Calculated properties

## CaV2O6 [C2/m], (110) slab, 10.4 Å thick film
DFT-PBEsol results
electron affinity: 4.9 eV

## InGa5P3As3 [Cm]
SCAN results
volume: 22 Å³ per atom

## BaFe2OS2 [Pmmn], (100) slab, 3.8 Å thick film
DFT-PBEsol results
largest spin moment on one atom: 2.307 μB

## Cd5HgS5Se [P31m]
DFT-PBEsol results
calculated widest gap near the Fermi level: 0.689 eV
calculated gap between filled and empty levels: 0.689 eV

## Zr4Co4BiSb3 [P-43m], neutral Co interstitial, 24-atom cell, from the pure elements
DFT-PBE results
formation energy: 1.7 eV

## La3Mg [Pm-3m], (111) slab, 11.6 Å thick film
MACE-MPA-0 (machine-learned potential) results
surface energy: 0.6 J/m²

## ZrGeSb [P4/nmm], (101) slab, 13.8 Å thick film
DFT-PBEsol results
work function: 4.6 eV

## 1T-TaS2, nanosheet, 1-layer
rev-vdW-DF2 results
work function: 5.2 eV
measured: TaS2 (P-3m1): work function 5.2 eV

## monoclinic InSe, nanosheet, 1-layer
r2SCAN+D3(BJ) results
ionization potential: 5.7 eV

## NiCu [P-6m2], (11-20) slab, 6.2 Å thick film
optB88-vdW results
remark: doubtful
net magnetic moment: 0.2 μB per atom

## InSc2GaAl2N6 [Cm]
PET-OMat-S+D3(BJ) (machine-learned potential) results
transverse speed of sound in a polycrystal: 3.670 km/s
elastic Debye temperature: 525.9 K

## ordered SnSi1.5Ge1.5C [Cm]
DFT-PBE results
density of states within about 0.4 eV of the Fermi level: 0.165 states/eV per atom

## Fe2ZrSi2 [I4/mmm], (100) surface, 3.8 Å film
DFT-PBE results
remark: doubtful
density of states within about 0.2 eV of the Fermi level: 1.296 states/eV per atom

## Cd3F2BrCl3 [Fmm2]
PET-MAD-S 1.6 (machine-learned potential) results
formation energy: -1.5 eV per atom

## MgZnO2 [R-3m], neutral F interstitial, 28-atom cell
DFT (r2SCAN) results
net spin moment of the cell: 1 μB
largest spin moment on one atom: 0.449 μB

## BaFe2Al9 [P6/mmm], iron-site cobalt, site fraction 1/4
DFT-PBE results
substitution energy: -0.6 eV